orthorhombic GeSe by rev-vdW-DF2 -> volume 23.5 Å³/atom; vs experiment: volume = 22.57 Å³/atom (diffraction)
layered Li2MnO3 by r²SCAN+U -> density 3.93 g/cm3, energy above the convex hull of competing phases -82 meV/atom; vs experiment: density = 3.9 g/cm³ (monoclinic)
PtScZn2 in Fm-3m, cubic by r2SCAN -> total magnetic moment per atom 0.00 μ_B/atom
KMgInAs2 in I-4m2 by HSEsol -> E_form -0.59 eV per atom
SSeU in P-62m, hexagonal by r2SCAN -> volume 22.2 Å³/atom
Bi2CuMn2 in P-6m2, hexagonal by r2SCAN -> density 9.20 g/cm3, atomization energy per atom 2.84 eV per atom, DOS(EF) 0.44 per eV per atom
BCoCr in Pnma, orthorhombic, spin polarization neglected by r2SCAN -> volume 8.8 Å³/atom
BiF8Mn in C2/m, monoclinic by r²SCAN+U -> E_form -2.25 eV per atom